Computed values

PET-OMat-S (machine-learned potential) run on ordered AlP0.8As0.2 (I-4), at 1 gigapascals finished: volume = 21.1 Å³/atom
DFT-HSE06 run on orthorhombic CsSnBr3 (Pnma) finished: theoretical band gap = 3.18 eV
DFT (LDA) run on In5GaSe3S3 (P3m1), (0001)-plane biaxial strain: +0.75% finished: energy relative to the unstrained cell = 0.855 meV/atom, mean in-plane stress, positive in tension = 0.697 GPa
DFT-PBEsol run on R-Nb2O5 (C2/m), uniaxially strained by -3% along [001] finished: volume = 13.6 Å³/atom; vs observed: unstrained Nb2O5 (C2/m): volume = 14.64 Å³/atom (diffraction)
DFT-PBEsol run on Cd4S2SeTe (I-42m) finished: lowest optical phonon at the zone centre (negative if imaginary) = 43.92 cm⁻¹
DFT-PBEsol run on SrNiAgZn2 (Cmcm) (remark: without LO-TO splitting) finished: top optical phonon = 225 cm-1
DFT-PBEsol run on CrFePd8Au2 (Fmmm) (remark: not the ground state) finished: energy of formation = -0.03 eV/atom
DFT-HSE06 run on ordered Na3GaAs1.5P0.5 (Cm) finished: theoretical band gap = 1.53 eV